Calculated properties

C49-Si<sub>2</sub>Ti, (001) slab, 7.2 Å thick layer
functional: PBEsol
electron work function: 4.50 eV
measured: Si2Ti (Fddd): work function = 3.95 eV

N<sub>2</sub>TaW (P3m1), at a (0001) biaxial strain of -1.2%
functional: PBEsol
lattice parameter a: 2.852 Å
length of lattice vector c: 5.785 Å

ScAl3N4 (Pm-3m)
functional: PBE
Voigt–Reuss–Hill shear modulus: 182.5 GPa
aggregate Young's modulus Y (VRH): 432.2 GPa
enthalpy of mixing ΔH<sub>mix</sub> from the Fm-3m end members ScN and AlN: 158.4 meV atom⁻¹
Poisson's ratio from the Hill-averaged bulk and shear moduli: 0.184
aggregate compressional wave velocity V<sub>P</sub>: 10.83 km/s
polycrystalline shear wave velocity: 6.735 km/s

CsSnIBr2 (P4/mmm)
functional: HSEsol
remark: doubtful: it includes the strain energy of another functional's geometry
enthalpy of mixing ΔH<sub>mix</sub> from the Pm-3m end members CsSnI<sub>3</sub> and CsSnBr<sub>3</sub>: 2.846 meV atom⁻¹

ordered Mo<sub>0.5</sub>W<sub>0.5</sub>N (P-6m2)
functional: rev-vdW-DF2
calculated bandgap energy: 0.00 eV

rhombohedral Sb2Se3 (R-3m), sheet, 1 layer
functional: PET-MAD-S 1.6+D3(BJ) (machine-learned potential)
ΔH<sub>f</sub>: -0.22 eV per atom

chalcopyrite GeP<sub>2</sub>Zn, neutral germanium vacancy (VGe), 32 atoms/cell
functional: r²SCAN
mean outward relaxation of the nearest neighbours around the defect: -0.073 Å
largest atomic shift in the host crystal: 0.082 Å

HfSe<sub>2</sub>TaTe<sub>2</sub> (Pm), freestanding sheet, 1L nanosheet
functional: PBE
remark: doubtful
electronic density of states near the Fermi level (within about 0.2 eV): 0.498 states/eV per atom

HfO<sub>2</sub> (P4<sub>2</sub>/nmc), (100) slab, 7.1 Å thick layer
functional: HSE06@PBE
calculated bandgap energy: 5.59 eV
measured: bulk HfO2 (P21/c): band gap = 5.9 eV

CoFe<sub>2</sub>Pd (P4/mmm)
functional: PBE
electronic density of states near the Fermi level (within about 0.2 eV): 0.745 states/eV per atom
Fermi velocity averaged over the Fermi surface: 3.317 10⁵ m/s
spin polarisation near the Fermi level: -61.76 %
max. atomic spin moment m<sub>s</sub>: 2.820 Bohr magnetons

Al<sub>3</sub>Cu<sub>2</sub> (P-3m1), (10-10) slab, 7.2 Å thick layer
functional: PBE
⟨d<sub>NN</sub>⟩: 2.486 Å
slab thickness between the outermost nuclei: 5.897 Å
smallest interatomic separation: 2.457 Å

FeGa<sub>3</sub> (P4<sub>2</sub>/mnm), neutral iron vacancy (VFe), 32-atom host supercell, Ga-rich regime
functional: PBE
E<sub>f</sub>: 1.11 eV

C<sub>2</sub>MoSi (P6<sub>3</sub>mc), neutral silicon vacancy (VSi), pure-element reservoirs, 32-atom supercell
functional: LDA
remark: doubtful: it includes the strain energy of another functional's geometry
E<sub>f</sub>: 4.06 eV

PtZrSnSe6, sheet
functional: RPBE
ionisation energy: 5.51 eV

Al<sub>2</sub>AsGa<sub>4</sub>P<sub>5</sub> (P1)
functional: MS2
remark: doubtful: it includes the strain energy of another functional's geometry
enthalpy of mixing ΔH<sub>mix</sub> from the Cc end members Ga<sub>2</sub>AlP<sub>3</sub> and Ga<sub>2</sub>AlAs<sub>3</sub>: 5.860 meV atom⁻¹

Heusler AlMn<sub>2</sub>V (Fm-3m), (110) slab, 4.1 Å thick layer
functional: PBE
remark: doubtful
electron work function: 4.52 eV